ordered Mg0.5Hg0.25Zn0.25O (P4mm), P4mm atomic arrangement with 57% mixed pairs | DFT (PBE) | computed energy gap 0.00 eV
ordered In0.5Ga0.5N (P-4m2) | hybrid DFT (HSE06) | computed energy gap 1.24 eV [expt.: In0.5Ga0.5N (alloy, wurtzite, P63mc): band gap 1.75 eV (film, 295 K, optical absorption)]
TiSiO4 (Cmmm), -2.25% uniaxial strain along [100] | RPBE | computed energy gap 1.14 eV
Pt2Sr3S7 (C2/m), at p = 1 GPa | rev-vdW-DF2 | computed energy gap 0.00 eV
IrSbS (Pmn21) | GW (G0W0 from PBEsol) | computed energy gap 1.13 eV
Pb2TeSeO6 (Pm), under uniaxial strain of -1% in the [010] direction | DFT (r2SCAN) | computed energy gap 2.83 eV
SiAl2 (I4/mmm) | LAK | computed energy gap 0.00 eV
ordered Si0.75Ge0.25O2 (P4/mmm) | PBE+U | computed energy gap 0.88 eV
CdTeMoO6, sheet | DFT (PBE) | computed energy gap 3.15 eV
W2MoO9 (Cmmm), +3.6% biaxial strain in the (001) plane, other dimensions held | HSE06@PBE | computed energy gap 1.81 eV
spinel cadmium aluminate | PBE0@PBE | computed energy gap 4.93 eV
Bi4P (I4/mmm) | DFT (PBEsol) | computed energy gap 0.00 eV
Bi2Sb4Te9, sheet, -1% biaxial strain in its plane | rSCAN | computed energy gap 1.02 eV
AlGaScY2N5 (Cm), +1.5% uniaxial deformation along [100], cell otherwise fixed | vdW-DF-C09 | computed energy gap 0.88 eV
8H-zinc sulfide (P63mc), input structure: variant 1 in space group P63mc | hybrid DFT (HSE06) | computed energy gap 3.49 eV [expt.: band gap 3.83 eV (8H)]
Ge4Si3C (Cm), -1.2% (001) biaxial strain | GFN1-xTB (tight binding) | computed energy gap 0.00 eV
rock-salt magnesium oxide | PBE0 | computed energy gap 6.94 eV [expt.: band gap 7.8 eV (magnesia)]
CsSnBrI2 perovskite (P4/mmm), +1.5% biaxial strain in the (001) plane | PBE+D3 | computed energy gap 0.41 eV [expt.: unstrained CsSnBrI2 (phase not stated): optical gap 1.37 eV (Tauc plot)]
GeBiInSe4 (I-4m2), at p = 2 GPa | DFT (PBEsol) | computed energy gap 0.00 eV
Ta3SbO10 (Pm) | TPSS | computed energy gap 2.03 eV
α-silicon nitride, +2.4% (0001) biaxial strain | PBE0@PBE | computed energy gap 6.38 eV [expt.: unstrained Si3N4 (P31c): optical gap 5.6 eV (powder, diffuse reflectance edge)]
ordered Ba0.5Sr0.5TiO3 (I4mm) | GLLB-SC | computed energy gap 3.89 eV [expt.: Ba0.5Sr0.5TiO3 (alloy, Pm-3m): optical gap 3.05 eV (film, spin-coated at 5500 rpm on Si, annealed at 850 C, Tauc plot from reflectance)]
Na2Ge2Se5 (Cmcm), -1.6% uniaxial strain along [010] | hybrid DFT (HSE06) | computed energy gap 2.62 eV
Al2Ga2N3Sb (Pm), -0.75% (001) biaxial strain | DFT (LDA) | computed energy gap 0.00 eV